Task: estimate the an optimally tuned hybrid (PBE-based, with a spin-orbit correction) result for AcOF (R-3m).
Answer: calculated excess of the least direct gap over the band gap, by the optimally tuned hybrid 0.54 eV

Q: What does HSE06 give for TiCrH<sub>4</sub> (R-3m)?
A: The calculated band gap is 0.00 eV.

Task: estimate the r2SCAN+rVV10 result for Rb<sub>2</sub>(OH)Cl (P2<sub>1</sub>/m).
Answer: net moment 0.00 μB per atom

Q: What does r2SCAN give for NiPd<sub>3</sub>Zn (Cmmm)?
A: The volume is 13.8 Å³ per atom.

Q: What does a learned potential, harmonic, on a structure that the potential relaxed and DFT didn't give for CsRbV<sub>2</sub>F<sub>6</sub> (Fm-3m) (element: V)?
A: The lowest optical phonon at Γ (negative if imaginary) by a learned potential is 94 cm⁻¹, the highest phonon at Γ without the LO shift by a learned potential is 485 cm⁻¹, the lowest phonon among the waves that double the cell (negative if imaginary) by a learned potential is 77 cm⁻¹, the most imaginary phonon (negative, or 0 if there is none) by a learned potential is 0 cm⁻¹, the top of the phonon spectrum by a learned potential is 487 cm⁻¹ and the mean phonon frequency by a learned potential is 229 cm⁻¹.

Task: estimate the r2SCAN+U result for CoF<sub>3</sub> (C222<sub>1</sub>).
Answer: volume 11.2 Å³ per atom
In the lab, CoF3 (R-3c) shows a volume of 12.09 Å³/atom (diffraction).

Task: estimate the r2SCAN+U result for Cr3F7 (P2/c).
Answer: energy of formation -2.79 eV per atom

Task: estimate the r2SCAN+rVV10 result for CaCu<sub>4</sub>As<sub>2</sub> (R-3m).
Answer: density 6.74 g/cm³, energy above competing phases 17 meV/atom, cohesive energy 3.96 eV/atom and states at Fermi level 0.19 per eV per atom

Q: What does r2SCANh give for Ba<sub>2</sub>SrMoO<sub>6</sub> (P2<sub>1</sub>/c)?
A: The volume is 15.7 Å³ per atom.

Task: estimate the r2SCAN+rVV10 result for NiCoO<sub>3</sub> (R3).
Answer: energy of formation -1.26 eV per atom

Task: estimate the r2SCAN result for Sr2YPO6 (Fm-3m).
Answer: density 5.39 g/cm³, energy above competing phases 249 meV/atom and cohesive energy 5.89 eV/atom

Q: What does constrained RPA (on r2SCAN's bands without spin) give for YFe(BO<sub>3</sub>)<sub>2</sub> (R32) (bands: r2scan)?
A: The repulsion U in the frontier d bands by constrained RPA is 4.2 eV, the Hund's coupling J in the frontier d bands by constrained RPA is 0.49 eV, the ratio U/W of the frontier d bands by constrained RPA is 1.44 and the ratio of the cost of moving an electron between two ions to its orbitals' spread by hopping is 4.37.